Formula & Symmetry & Case & Method & Remark & Result & measured \\
\hline
layered perovskite MoSr2O4 & #139 & +3% biaxial strain parallel to (001) & DFT-PBEsol & - & DOS within ~0.2 eV of EF 0.531 states/eV per atom; strain energy 21.46 meV per atom; average in-plane normal stress (+ tensile, − compressive) 7.336 GPa & - \\
MoWS2Se2 & #164 & uniaxial [1-100] strain of +1% & PBE+D3(BJ) & - & cell volume per atom 18.7 A^3/atom & - \\
AlSc2N3 & #139 & uniaxial [110] strain of +3% & optB86b-vdW & - & strain energy 8.882 meV per atom; uniaxial stress σ (positive in tension) 8.744 GPa & - \\
Ge5Si & #44 & +1% biaxial strain parallel to (001) & Tersoff (force field) & - & cell volume per atom 22.4 A^3/atom & - \\
CdI2 & - & nanosheet & DFT-HSE06 & - & ionization potential (IP) 6.96 eV & - \\
In2SbAs & #160 & - & PET-OMat-S (machine-learned potential) & - & cell volume per atom 33.1 A^3/atom & - \\
Ga4Na & #139 & -1.2% biaxial strain parallel to (001) & DFT-PBE & - & cell volume per atom 20.7 A^3/atom & unstrained Ga4Na (I4/mmm): volume = 20.17 Å³/atom (diffraction) \\
Zn4SSe2Te & #6 & - & DFT-PBEsol & - & wavenumber of the lowest-lying optical phonon at the Brillouin zone centre (negative if imaginary) 44.18 cm⁻¹ & - \\
SrAg4AsBi & R3m & on the lattice of SrAg4SbBi & DFT-PBEsol & - & theoretical band gap 0.00 eV & - \\
Co2PCl & P3m1 & - & PET-OMat-S (machine-learned potential) & without LO-TO splitting & highest-frequency Γ mode without LO–TO splitting 428 cm⁻¹ & - \\
Cr4MgO8 & #216 & FM state & LAK & doubtful: it includes the strain energy of another functional's geometry & heat of formation -2.43 eV per atom & - \\
CdCl2 & #166 & +0.75% biaxial strain parallel to (0001) & DFT-HSE06 & - & theoretical Eg (direct) 4.724 eV & unstrained CdCl2 (R-3m): band gap = 6.4 eV (single crystal, near-normal-incidence reflectance) \\
AgCu3N & #221 & - & HSE03 & - & theoretical band gap 0.00 eV & - \\
Ga4P3As & #25 & - & DFT (LDA) & - & heat of formation -0.38 eV per atom & - \\
NiAl2B6 & R-3m & - & DFT-PBE & - & theoretical band gap 0.00 eV & - \\
Zn5S3Se2 & I-4m2 & - & DFT-r2SCAN & - & mh* (harmonic average over directions) 0.389 m_e & - \\
B1 SrSe & - & at 4 gigapascals & HSE06@PBE & - & theoretical band gap 2.98 eV & SrSe (NaCl type, Fm-3m) at ambient pressure: optical gap = 3.73 eV (300 K, absorption edge) \\
CdMgGeSiO6 & #146 & - & DFT-PBEsol & - & average electron effective mass 0.30 m_e & - \\
Ta2LiKO6 & #155 & - & DFT-PBEsol & - & wavenumber of the lowest-lying optical phonon at the Brillouin zone centre (negative if imaginary) -155.9 cm⁻¹ & - \\
MoP & #194 & uniaxial [1-100] strain of +1.5% & DFT-r2SCAN & doubtful & electronic density of states at the Fermi level N(EF) 0.445 states/eV per atom & - \\
Cu4AuAgSn4 & Pm & - & DFT (LDA) & - & theoretical density 9.751 g/cm3; mean nearest-neighbour distance 2.594 angstrom; lattice parameter a 5.303 angstrom; unit-cell parameter b 4.426 angstrom; unit-cell parameter c 7.502 angstrom; cell angle beta (conventional cell) 90.81 degrees & - \\
stannite SnFeCu2S4 & - & uniaxial [110] strain of +4.5% & DFT-PBE & - & mean transverse strain ε_trans -1.444 % & - \\
Ge5Si2C & P3m1 & - & DFT (LDA) & - & DOS within ~0.2 eV of EF 0.083 states/eV per atom & - \\
Ti2CaSrO6 & #121 & [100], [001] shear strain component = +3% & DFT-PBEsol & - & mean nearest-neighbour distance 2.019 angstrom; shortest Ca nearest-neighbour distance 2.430 angstrom; d_max from Ca to its first coordination shell 2.971 angstrom & - \\